TiPtSi [F-43m] was studied in r2SCAN, where its cell volume per atom equals 16.9 Å³ per atom.
D03 Cu₃Al (+2% biaxial strain in (111), no Poisson relaxation) was studied in EAM (force field), where its strain energy equals 9.044 meV per atom and its mean in-plane normal stress in the tension-positive convention equals 5.247 GPa.
Cu2ZnGeTe4 [I-4] was studied in PBEsol, where its softest optical mode frequency at q = 0 (negative if unstable) equals 53.03 cm-1.
alpha-cristobalite GeO₂ [P4₁2₁2] (uniaxial strain ε = +0.75% along [100]) was studied in r2SCAN, where its static k value equals 5.3. In the lab, unstrained GeO2 (P42/mnm) shows a static permittivity of 14.5 (single crystal, in the basal plane, infrared reflectance).
Within B1WC, HfTi₃Ge₂C₆ [P3m1] (lattice fixed to that of HfTi₃Si₂C₆) is found to have a calculated smallest direct gap of 1.701 eV.
Within PBEsol, Ti₂V₃C₄ [C2/m] is found to have a θD^el of 833.2 K.
Within rVV10, Sr₂MgZn [P4mm] (remark: doubtful: it relaxed to a cell whose proportions differ from the given one's by over 8%) is found to have an E_f of -0.07 eV atom⁻¹.
Within PBEsol, KAgHfF₆ [P312] is found to have an E_f of -2.94 eV atom⁻¹.
Within r2SCAN, RbNa₂LaI₆ [R3] is found to have a cell volume per atom of 44.7 Å³ per atom.
FePtNi [I4mm] was studied in HSE06 (remark: doubtful: it relaxed to a cell whose proportions differ from the given one's by over 8%), where its mean density of states in a window of roughly ±0.2 eV centred on EF equals 0.268 states/eV per atom, its spin polarization near EF equals -30.26 % and its largest local magnetic moment (spin contribution) equals 3.535 μB.
Si₃C [C2/m] (-0.75% (001) biaxial strain) was studied in PET-OMat-S (machine-learned potential), where its softest optical mode frequency at q = 0 (negative if unstable) equals 80.38 cm-1.
Within PBEsol, CaB₂GeO₆ [R-3] is found to have a bulk modulus K of 137 GPa.
Within PBEsol, half-Heusler TiPtGe (uniaxial strain ε = -0.75% along [110]) is found to have a strain energy of 0.541 meV per atom and a longitudinal stress in uniaxial tension (+) or compression (−) of -1.325 GPa.
ReRh2 [Cmcm] (+2% biaxial strain in the (010) plane) was studied in BEEF-vdW, where its mean density of states in a window of roughly ±0.2 eV centred on EF equals 0.737 states/eV per atom, its strain energy equals 19.52 meV per atom and its mean in-plane normal stress in the tension-positive convention equals 10.76 GPa.
RbNaZnS₂ [C2/c] (+5.4% shear, axes [010] and [100]) was studied in r2SCAN, where its average nearest-neighbor distance ⟨dNN⟩ equals 2.611 Å, its minimum distance from Na to its nearest neighbors equals 2.686 Å and its longest Na bond length in the first coordination shell equals 2.766 Å.
Within WC, ZnAl [R-3m] is found to have a mean density of states in a window of roughly ±0.2 eV centred on EF of 0.331 states/eV per atom.
RuPtNi₂Ge₂ [P4mm] was studied in PBEsol, where its bulk modulus K equals 219 GPa.
Within PBEsol, WVCSi [Pmm2] is found to have a softest optical mode frequency at q = 0 (negative if unstable) of 120.9 cm-1, a dimensionless electron–phonon coupling λel-ph of 0.837 and an average distance an electron travels between collisions at room temperature of 1.974 nm.
Within vdW-DF2, SnSe₂ [R3m] (remark: doubtful: it relaxed to a cell whose proportions differ from the given one's by over 8%) is found to have a softest optical mode frequency at q = 0 (negative if unstable) of 19.38 cm-1.
Within BLYP, NaRhS2 [R-3m] is found to have a calculated energy band gap of 0.92 eV.
Mg4AuCu3 [P4/mmm] was studied in LDA, where its calculated energy band gap equals 0.00 eV.
Within HSE06, BaSr2Sc4O9 [R-3m] is found to have a cell volume per atom of 14.0 Å³ per atom.
Within LDA, TaMoCo₄ [F-43m] (lattice fixed to that of HfMoCo₄) is found to have a mean density of states in a window of roughly ±0.2 eV centred on EF of 1.808 states/eV per atom and a largest local magnetic moment (spin contribution) of 0.000 μB.
Within mBJ, ZrTi₂Pt₃Si₃ [P3m1] is found to have an effective mass of electrons of 0.51 mₑ.